Calculations on Mg2Zn3O5 (Imm2) (-1.5% biaxial strain in the (001) plane) with rigid-ion Morse (force field) yield a mean atomic volume of 11.8 Å³ per atom.

Calculations on cubic PbGe (F-43m, No. 216) with revTPSS yield a mean atomic volume of 32.3 Å³ per atom.

Calculations on orthorhombic TaNbO5 (Pmn21, No. 31) with GGA-PBEsol yield a mean atomic volume of 13.8 Å³ per atom.

Calculations on cubic Mn4ZnAlO8 (F-43m, No. 216) with PBE+U yield a mean atomic volume of 11.2 Å³ per atom.

With GGA-PBEsol, we obtain for cubic Mo6TiPt (Pm-3, No. 200) a mean atomic volume of 15.3 Å³ per atom.

With DFT-LDA, we obtain for rhombohedral PtTe (R-3m, No. 166) (+2% uniaxial strain along [1-100]) a mean atomic volume of 22.3 Å³ per atom. As measured, unstrained PtTe (R-3m) has a volume of 22.65 Å³/atom (diffraction).

Calculations on W (Im-3m) with GGA-PBE yield a mean atomic volume of 16.1 Å³ per atom. As measured, it has a volume of 15.85 Å³/atom (298 K, diffraction).

With GGA-PBE, we obtain for rhombohedral GdYO2 (R3m, No. 160) (-1% biaxial strain in the (0001) plane) a mean atomic volume of 18.8 Å³ per atom.

Calculations on monoclinic Ta3VN4O4 (Cm, No. 8) with GGA-PBE yield a mean atomic volume of 13.2 Å³ per atom.

With GGA-PBEsol, we obtain for ZnGeSn2N4 (I-4) (-1.6% biaxial strain in the (001) plane) a mean atomic volume of 13.9 Å³ per atom.

Calculations on trigonal In2Ga2SSe3 (P3m1, No. 156) with PBE+D3(BJ) yield a mean atomic volume of 26.1 Å³ per atom.

With PET-OMAD-S (machine-learned potential), we obtain for cubic NbW (Pm-3m, No. 221) a mean atomic volume of 16.5 Å³ per atom.

With DFT-LDA, we obtain for hexagonal SiC (P63/mmc, No. 194) a mean atomic volume of 14.2 Å³ per atom. When SiC (R3m) is measured, the volume is 10.33 Å³/atom (diffraction).

Calculations on trigonal CoCu (P3m1, No. 156) with PET-OMat-S (machine-learned potential) yield a mean atomic volume of 11.3 Å³ per atom.

With PET-OMat-S (machine-learned potential), we obtain for cubic Fe3O4 (Fd-3m, No. 227) (-1.6% biaxial strain in the (110) plane) (remark: not the ground state) a mean atomic volume of 11.2 Å³ per atom. Measurements on unstrained Fe3O4 (Fd-3m) find a volume of 10.51 Å³/atom (14 K, diffraction).

With GGA-PBE, we obtain for orthorhombic Cu2MnSnSe4 (Pmm2, No. 25) a mean atomic volume of 24.3 Å³ per atom.